ordered HgSe0.5Te0.5 in R3m, on the lattice of Cd2SeTe
functional: PBEsol
remark: without LO-TO splitting
top optical phonon: 166 cm-1

SnGeSi4 in P3m1
functional: r2SCAN
remark: without LO-TO splitting
top optical phonon: 474 cm-1

GeSb2Se4 in I-4m2
functional: LDA
remark: without LO-TO splitting
top optical phonon: 140 cm-1

lead sulfide, freestanding sheet
functional: LDA
remark: without LO-TO splitting
top optical phonon: 276 cm-1

CoAl3 in P4/mmm, +2.4% uniaxial strain along [100]
functional: EAM (force field)
remark: without LO-TO splitting
top optical phonon: 296 cm-1

GaAl2AsSb2 in Imm2
functional: PBE
remark: without LO-TO splitting
top optical phonon: 336 cm-1

potassium tetrachloropalladate(II) in P4/mmm, -0.75% biaxial strain in the (001) plane
functional: PET-OMAD-S+D3(BJ) (machine-learned potential)
remark: without LO-TO splitting
top optical phonon: 338 cm-1
experiment: unstrained K2PdCl4 (P4/mmm): highest zone-centre phonon = 332 cm⁻¹ (powder, far-infrared spectrum)

thortveitite-type magnesium pyroarsenate in C2/m, +3% biaxial strain in the (010) plane, other dimensions held
functional: PET-OMat-S (machine-learned potential)
remark: without LO-TO splitting
top optical phonon: 896 cm-1
experiment: unstrained Mg2As2O7 (C2/m): highest zone-centre phonon = 1006 cm⁻¹ (powder, highest infrared absorption maximum)

ordered SnS1.75Se0.25 in R3m
functional: PET-MAD-S 1.6 (machine-learned potential)
remark: without LO-TO splitting
top optical phonon: 321 cm-1

SrAl2HfO6 in Imm2
functional: SevenNet-0 (machine-learned potential)
remark: without LO-TO splitting
top optical phonon: 762 cm-1

ordered NiP0.5As0.5 in P-6m2, +3% biaxial strain in the (0001) plane, other dimensions held
functional: LDA
remark: without LO-TO splitting
top optical phonon: 313 cm-1

wurtzite AlP in P63mc, -3.6% biaxial strain in the (11-20) plane, other dimensions held
functional: GFN1-xTB (tight binding)
remark: without LO-TO splitting
top optical phonon: 425 cm-1

α-Ti in P63/mmc
functional: PBE
remark: without LO-TO splitting
top optical phonon: 181 cm-1

Bi2RuFeO6 in R3
functional: MACE-MPA-0 (machine-learned potential)
remark: without LO-TO splitting
top optical phonon: 394 cm-1

CuPt-ordered GaAlAs2 in R3m, -0.75% uniaxial strain along [0001]
functional: PBEsol
remark: without LO-TO splitting
top optical phonon: 362 cm-1

Zr2N2O in P21/m, -1.5% biaxial strain in the (001) plane
functional: PET-MAD-S 1.6 (machine-learned potential)
remark: without LO-TO splitting
top optical phonon: 682 cm-1

In4Sb3P in P-43m
functional: PET-OMAD-S (machine-learned potential)
remark: without LO-TO splitting
top optical phonon: 277 cm-1

Ca2Sc2CAs2 in P-6m2, +3.6% uniaxial strain along [0001]
functional: PBE
remark: without LO-TO splitting
top optical phonon: 378 cm-1

gadolinium nitride in Fm-3m, at 4 GPa
functional: SevenNet-l3i5 (machine-learned potential)
remark: without LO-TO splitting
top optical phonon: 225 cm-1

YLuAl2O6 in P-3m1
functional: PBEsol
remark: without LO-TO splitting
top optical phonon: 839 cm-1

ScIn2GaO6 in R3, -3.6% biaxial strain in the (0001) plane
functional: PBE
remark: without LO-TO splitting
top optical phonon: 642 cm-1

PtAgCuAl in Pmmm
functional: optB88-vdW
remark: without LO-TO splitting
top optical phonon: 224 cm-1

ordered Cd0.5Zn0.5Sn0.5Ge0.5O3 in R3
functional: SevenNet-l3i5 (machine-learned potential)
remark: without LO-TO splitting
top optical phonon: 612 cm-1

Zr2CN in P4/mmm, on the lattice of Ti2CN
functional: PET-OMat-S (machine-learned potential)
remark: without LO-TO splitting
top optical phonon: 711 cm-1